Simulation summary

In the lab, MgGeO3 (R-3) shows a volume of 9.67 Å³/atom (diffraction). r2SCAN+D3(BJ) predicts that magnesium metagermanate ilmenite has a volume of 9.6 Å³ per atom.
r2SCAN gives Ir5Sc4Y (P4/mmm) (+2.4% biaxial strain in the (001) plane) (remark: doubtful: the k-mesh, or the interpolation on it, may be too coarse) an a of 3.254 Å, a cell length c of 16.68 Å, a minimum distance from Y to its nearest neighbors of 2.983 Å, a d_max from Y to its first coordination shell of 3.468 Å and a strain along the (001) plane normal of -2.325 %.